| Formula | Symmetry | Case | Theory | Remark | Result | measured |
|---|---|---|---|---|---|---|
| Zn6MnO8 | Fm-3m | - | WC | - | largest spin moment on one atom 2.579 μB | - |
| Cr₂Te₃ (dichromium tritelluride) | R-3 | ε_[0001] = +3.6%, uniaxial | DFT-LDA | - | largest spin moment on one atom 2.514 μB; energy relative to the unstrained cell 4.079 meV/atom; uniaxial stress, positive in tension 1.688 GPa | Cr2Te3 (P-31c): ordered moment 2.78 μB (for Cr, the largest of three Cr sites, by neutron scattering, on a single crystal) |
| Cr₂F₃Cl₃ | - | nanosheet | r2SCAN meta-GGA | - | largest spin moment on one atom 2.869 μB | - |
| Sn₄Fe₆EuGe₂ | P6/mmm | - | PBE+U | - | largest spin moment on one atom 6.730 μB | - |
| CdCl2-type CoCl2 | R-3m | +0.8% uniaxial strain along [11-20] | B3LYP | - | largest spin moment on one atom 2.646 μB | unstrained CoCl2 (rhombohedral, R-3m): ordered moment 3.1 μB (for Co, neutron diffraction) |
| CrTl₂RbF₆ | Fm-3m | - | PBE+U | - | largest spin moment on one atom 2.910 μB | - |
| BiCoO2S | Pmm2 | at 4.5 GPa | optB88-vdW | - | largest spin moment on one atom 1.589 μB | - |
| VNb₃O₈ | Cmmm | ε_[010] = -2%, uniaxial | HSE06 hybrid DFT | not the ground state; doubtful: the result may have an error that comes from the set-up or the analysis | largest spin moment on one atom 1.813 μB | - |
| MnIO₄ | Pnma | - | PBE+U | - | largest spin moment on one atom 3.920 μB | - |
| In₄Co₄La₃ | C2/m | - | DFT (PBE) | - | largest spin moment on one atom 1.150 μB | - |
| MnCdTe₂ | Cm | ε_[010] = +3.6%, uniaxial | DFT (PBEsol) | - | largest spin moment on one atom 4.124 μB; energy relative to the unstrained cell 4.641 meV/atom; uniaxial stress, positive in tension 1.316 GPa | - |
| Ca2MnGe2O8 | P4bm | - | PBE+U | - | largest spin moment on one atom 2.860 μB | - |
| Ta₃Mn₂CsO₁₀ | P4/mmm | - | PBE+U | - | largest spin moment on one atom 4.680 μB | - |
| ZnMnF₄ | Cmmm | - | DFT (PBE) | - | largest spin moment on one atom 4.575 μB | - |
| Mn₂BiNa₃O₆ | Fddd | - | r2SCAN meta-GGA | - | largest spin moment on one atom 4.500 μB | - |
| VNiK₂F₇ | Imma | - | r2SCAN meta-GGA | - | largest spin moment on one atom 1.870 μB | - |
| RuTiBa₂O₆ | P4/mmm | (100)-plane biaxial strain: +1% | DFT (PBE) | doubtful | largest spin moment on one atom 0.463 μB | - |
| Sn₃Cd₄Ni₃ | Im-3m | - | DFT (PBE) | - | largest spin moment on one atom 0.000 μB | - |
| Zn2FeBiO6 | Cmc21 | - | PBE+U | - | largest spin moment on one atom 4.180 μB | - |
| SnBi₂NiO₆ | R3 | - | DFT (PBE) | - | largest spin moment on one atom 1.555 μB | - |
| CaLu2Ni2In7 | R-3m | - | DFT (PBE) | - | largest spin moment on one atom 0.000 μB | - |
| NiBrI | - | nanosheet | DFT (PBEsol) | - | largest spin moment on one atom 1.251 μB | - |
| InCr₂LiF₈ | I422 | (001)-plane biaxial strain: -2.4% | LDA+U | - | largest spin moment on one atom 3.764 μB | - |
| VCuCsN₂ | P-4m2 | cell parameters taken from RbCuVN₂ | DFT (PBEsol) | doubtful | largest spin moment on one atom 0.333 μB | - |
| CoYF₆ | P4₂/mcm | - | r2SCAN meta-GGA | - | largest spin moment on one atom 3.250 μB | - |
| Mn₂LiN₂F₂ | Cm | ε_biax = +1% in the (001) plane, all other strains zero | DFT (PBE) | not the ground state | largest spin moment on one atom 3.766 μB; energy relative to the unstrained cell 1.112 meV/atom; mean in-plane stress, positive in tension 2.009 GPa | - |
| NiPd | Pmmn | alternating spin-up and spin-down (010) planes | r2SCAN meta-GGA | - | largest spin moment on one atom 0.892 μB | - |
| CrI₃ (chromic iodide) | - | nanosheet, both in-plane lattice constants changed by +1.5% | DFT (PBE) | - | largest spin moment on one atom 3.207 μB | - |
| MnSe (manganese monoselenide) | P6₃/mmc | - | DFT (PBEsol) | - | largest spin moment on one atom 3.853 μB | - |
| FeLi₆B₄O₁₀ | P-1 | - | PBE+U | - | largest spin moment on one atom 3.750 μB | - |
| VZr₂HfO₈ | Amm2 | - | DFT (PBEsol) | - | largest spin moment on one atom 1.020 μB | - |
| GdNi9In2 | P4/mbm | - | PBE+U | - | largest spin moment on one atom 6.920 μB | - |